Simulation summary

GGA-PBEsol predicts that rhombohedral Ga2ScInN4 (#166) has a hole mass (harmonic mean over directions) of 0.703 m_e. GGA-PBEsol gives trigonal La2O2Se (#164) (+0.75% [0001] uniaxial strain) a lattice constant a of 4.037 Å, a lattice constant c of 7.147 Å, a density of 6.400 g/cm³, a mean distance to the nearest neighbour of 2.543 Å, a shortest distance from O to its first shell of neighbours of 2.401 Å and a longest distance from O to its first shell of neighbours of 2.414 Å. Measurements on unstrained La2O2Se (hexagonal La2O3 type, P-3m1) find a = 4.07, c = 7.124 Å. PET-OMAD-S (machine-learned potential) gives rock-salt NaBr a volume of 26.1 Å³ per atom. Experimentally, it has a volume of 26.64 Å³/atom (diffraction). vdW-DF2 gives cubic Ti3InN (#221) a volume of 15.8 Å³ per atom. r²SCAN gives double perovskite Ba2InNbO6 a formation energy of -2.95 eV per atom. GGA-PBEsol gives hcp Hf (P63/mmc) (at 3 GPa) a lattice constant a of 3.128 Å, a lattice constant c of 4.958 Å, a density of 14.11 g/cm³, a mean distance to the nearest neighbour of 3.067 Å, a shortest distance from Hf to its first shell of neighbours of 3.067 Å and a longest distance from Hf to its first shell of neighbours of 3.128 Å. Measurements on Hf (hexagonal, P63/mmc) at ambient pressure find a = 3.206, c = 5.087 Å. Measurements on Hf (α, hexagonal, P63/mmc) at ambient pressure find a density of 13.31 g/cm³ (293 K). GGA-PBEsol gives hexagonal TiMo2CN2 (#187) a volume of 9.8 Å³ per atom. GGA-PBEsol predicts that trigonal ZrNb2C3 (#164) (lattice fixed to that of TaNb2C3) has a resistivity from phonons at 300 K (in the basal plane) of 17.68 μΩ cm, a resistivity from phonons at 300 K (along c) of 17.16 μΩ cm, an electron-phonon coupling constant λ of 0.567 and an electrons' mean free path at 300 K of 6.262 nm. GGA-PBE gives beta-NiZn (#221) (lattice fixed to that of NiAl) a magnetic moment of 0.00 μB per atom. GGA-PBEsol predicts that ZnSiN2 (R-3m) (-3% uniaxial strain along [1-100]) has a shear modulus (Hill average) of 130.9 GPa, a Young's modulus (Hill average) of 337.4 GPa, an energy relative to the unstrained cell of 13.89 meV/atom, a uniaxial stress, positive in tension of -16.11 GPa and a Poisson's ratio (Hill average) of 0.289. GGA-PBEsol predicts that Mg2SiO4 (Fd-3m) (-0.8% biaxial strain in the (001) plane) has a volume of 9.3 Å³ per atom. Experimentally, unstrained Mg2SiO4 (Fd-3m) has a volume of 9.36 Å³/atom (diffraction). GGA-PBEsol gives cubic Pt7Sb (#225) a density of states within about 0.2 eV of the Fermi level of 1.089 states/eV per atom.